## trigonal GaBP2 (space group P3m1)
GW (G₀W₀@LDA) results
calculated minimum direct energy gap: 1.805 eV

## trigonal CsScMo2O8 (space group P-3m1), uniaxial strain ∥ [1-100]: +1%, transverse dimensions constant
r2SCAN meta-GGA results
calculated minimum direct energy gap: 4.116 eV

## monoclinic Ge3Si3N8 (space group C2), uniaxial strain ε = -4.5% along [001]
DFT (PBEsol) results
calculated minimum direct energy gap: 2.864 eV

## rhombohedral La2ScAlO6 (space group R-3)
HSEsol results
calculated minimum direct energy gap: 6.167 eV

## monoclinic RbTlBi2O4 (space group C2)
HSE06@PBE results
calculated minimum direct energy gap: 3.087 eV

## monoclinic Cu2GeS3
DFT (PBE) results
remark: doubtful: the gap is so narrow that the bands may be crossed or inverted
calculated minimum direct energy gap: 0.139 eV
expt.: band gap 1.59 eV (exciton photoluminescence)

## cubic ZnCdSc4O8 (space group F-43m), constrained to the ZnCdIn4O8 lattice
HSE06 hybrid DFT results
calculated minimum direct energy gap: 4.424 eV

## rock-salt RbCl (space group Fm-3m), 1.5 GPa
GW (G₀W₀@LDA) results
calculated minimum direct energy gap: 7.943 eV
expt.: RbCl (rocksalt, Fm-3m) at ambient pressure: band gap 8.2 eV (80 K, direct, Γ15(3/2)-Γ1 interband threshold, optical absorption)

## rhombohedral K2ClBr (space group R-3m), +2.25% biaxial strain parallel to (0001)
HSE06@PBE results
calculated minimum direct energy gap: 5.815 eV

## GeSi2O6 (space group C222), +1% uniaxial strain along [010]
HSE06@PBE results
calculated minimum direct energy gap: 6.433 eV

## tetragonal Y2O2Te (space group I4/mmm), +2% biaxial strain parallel to (001)
GW (G₀W₀@PBE) results
calculated minimum direct energy gap: 3.224 eV

## trigonal CdZn3Te4 (space group P3m1), +2.4% biaxial strain parallel to (0001), zero out-of-plane strain
r2SCAN meta-GGA results
calculated minimum direct energy gap: 1.400 eV